When GeNa$_{2}$S$_{4}$Sr in I$\bar{4}$2m, no. 121 (uniaxial strain ε = -1.5% along [001]) is calculated with MACE-MPA-0 (machine-learned potential), the cell volume per atom is 24.2 Å^3/atom. In experiments on unstrained GeNa2S4Sr (R3c), the volume is 23.15 Å³/atom (296 K, diffraction).
When ScInO3 in R32 (-3% biaxial strain in the (0001) plane) is calculated with MACE-MPA-0 (machine-learned potential), the cell volume per atom is 12.3 Å^3/atom.
When lithium hexafluoromanganate(IV) in P4$_{2}$/mnm, no. 136 (under biaxial strain of -1.6% in the (001) plane) is calculated with GGA-PBEsol, the cell volume per atom is 10.0 Å^3/atom. Experimentally, unstrained Li2MnF6 (P-3m1) has a volume of 10.44 Å³/atom (diffraction).
When KCuH2O2 in C2 is calculated with MACE-MPA-0+D3(BJ) (machine-learned potential), the cell volume per atom is 14.3 Å^3/atom.